Calculated properties

DFT-HSE06 run on ordered GeS0.2Se0.2Te0.6 (space group Cm, No. 8), -2% (001) biaxial strain finished: calculated band-gap energy = 0.68 eV
DFT-PBEsol run on ordered GeS0.25Se0.25Te0.5 (space group R3m, No. 160), at 3 GPa (remark: without LO-TO splitting) finished: ω_max(Γ) = 230 cm⁻¹
DD-r²SCANH run on Al1 Nb1 O4 (space group P2/c, No. 13) finished: calculated smallest direct gap = 5.686 eV
DFT-PBEsol run on Mn1 Se4 Sn1 Tl2 (space group I-42m, No. 121) finished: polycrystalline shear wave velocity = 1.408 km s⁻¹, elastic-constant Debye temperature TD = 157.6 K
SevenNet-l3i5 (machine-learned potential) run on Al2 Mg2 O5 (space group Ima2, No. 46) finished: lowest optical phonon frequency at Γ (imaginary shown as negative) = -207.1 cm⁻¹
AM05 run on Ir3 Nb2 (space group Immm, No. 71) finished: density of states within about 0.2 eV of the Fermi energy = 0.876 states/eV per atom
GW (G0W0@r²SCAN) run on Cs2La2SSe3 (space group P3m1) finished: calculated smallest direct gap = 3.818 eV
DFT-r2SCAN run on CaCuAsN (space group P4/nmm) finished: formation enthalpy = -0.60 eV/atom
DFT-PBEsol run on In1 La1 O3 (space group P6_3/mmc, No. 194), [11-20] axis strained uniaxially by -1% finished: average volume per atom = 15.4 A^3/atom [experimental value: unstrained In1 La1 O3 (Pnma): volume 13.97 Å³/atom (295 K, diffraction)]
PET-OMat-S (machine-learned potential) run on Al2 Ga1 Ta1 (space group I4/mmm, No. 139) finished: Hill-averaged shear modulus GH = 74.66 GPa, E_VRH = 187.6 GPa, C11 = 201.6 GPa, C12 = 125.0 GPa, C13 = 65.81 GPa, C33 = 237.8 GPa
DFT (LDA) run on Ge1 Mo1 Y1 (space group P4/nmm, No. 129) finished: total magnetic moment per atom = 0.00 μB/atom
DFT-r2SCAN run on ordered Mg0.25Cd0.75Se0.5Te0.5 (space group Amm2, No. 38) finished: average volume per atom = 31.4 A^3/atom
DFT-r2SCAN run on GaAl2N3 (space group Immm), at 6 GPa finished: lowest optical phonon frequency at Γ (imaginary shown as negative) = 217.8 cm⁻¹
DFT-HSE06 run on In1 P1 S2 Se2 (space group C2, No. 5) finished: calculated smallest direct gap = 3.068 eV
DFT (LDA) run on Cd1 Ge1 N2 (space group R-3m, No. 166) finished: lowest optical phonon frequency at Γ (imaginary shown as negative) = 71.73 cm⁻¹
rVV10 run on Ca1 I1 Mg1 Sb1 (space group R-3m, No. 166) finished: average volume per atom = 33.5 A^3/atom
DFT-HSE06 run on ordered MoTa0.5Nb0.5C2 (space group Pmm2, No. 25) finished: calculated band-gap energy = 0.00 eV
AM05 run on BaMg2CdGa (space group I4mm) finished: density of states within about 0.2 eV of the Fermi energy = 0.650 states/eV per atom
r²SCAN+D3(BJ) run on Pb1 S2 (space group P6_3mc, No. 186) finished: calculated smallest direct gap = 0.577 eV
DFT-PBEsol run on Mn2 O6 Y1 (space group P-31m, No. 162) finished: polycrystalline shear wave velocity = 3.697 km s⁻¹, elastic-constant Debye temperature TD = 554.9 K
DFT-PBEsol run on Al1 Li1 O4 Zn2 (space group I-42m, No. 121) finished: n_avg (long-wavelength limit, mean over directions) = 1.896, ne − no = -0.003
PET-OMAD-S (machine-learned potential) run on As1 La2 Pd2 Sn1 (space group P-6m2, No. 187) finished: Hill-averaged shear modulus GH = 19.04 GPa, E_VRH = 52.93 GPa, C11 = 135.4 GPa, C12 = 109.3 GPa, C13 = 63.42 GPa, C33 = 71.16 GPa
DFT-r2SCAN run on BaCu2TiTe3Se (space group P1) finished: hole effective mass (harmonic mean over directions) = 0.443 m_e
DFT-PBEsol run on BaGe2 (space group I41/amd), on the lattice of BaSi2 (remark: doubtful: two programs disagree under PBEsol) finished: ρλ figure of merit for c-axis transport = 40.14 10⁻¹⁶ Ω m²
DFT-HSE06 run on Cd2 K2 S4 Sr1 (space group C2/m, No. 12) finished: calculated band-gap energy = 2.66 eV
DFT-r2SCAN run on GeSiC (space group P3m1), at 6 GPa finished: ρλ figure of merit for c-axis transport = 23.49 10⁻¹⁶ Ω m²
PET-MAD-S 1.6 (machine-learned potential) run on Al1 Cu1 Hg2 Te4 (space group I-4, No. 82) finished: lowest optical phonon frequency at Γ (imaginary shown as negative) = 33.06 cm⁻¹, direction-averaged lattice contribution to the thermal conductivity at 300 K = 1.489 W/mK, κL perpendicular to c at 300 K = 1.472 W/mK, lattice thermal conductivity parallel to c (300 K) = 1.522 W/mK, directionally averaged lattice thermal conductivity at 300 K without isotope scattering = 1.494 W/mK
r²SCANh run on Ca6Se3O2 (space group C2/m), -0.5% biaxial strain in the (001) plane finished: calculated smallest direct gap = 1.072 eV, ΔE vs. the undeformed cell = 0.440 meV atom⁻¹, average in-plane stress (tensile positive) = -0.628 GPa
DFT-HSE06 run on Cl6 Cs1 Na2 Rh1 (space group R-3, No. 148), at 6 GPa finished: calculated smallest direct gap = 3.826 eV
PET-MAD-S 1.6 (machine-learned potential) run on ordered NaLi2As0.5Sb0.5 (space group Pmm2, No. 25) finished: formation enthalpy = -0.68 eV/atom
TPSSh run on Ce2 Fe1 K1 O6 (space group R-3, No. 148) (remark: doubtful: the run may have ended in a false, metastable or unconverged electronic or spin state) finished: calculated band-gap energy = 1.57 eV
DFT-PBEsol run on ordered CsK0.5Rb0.5PtC2 (space group Cm, No. 8), -3% (010) biaxial strain (remark: without LO-TO splitting) finished: ω_max(Γ) = 1920 cm⁻¹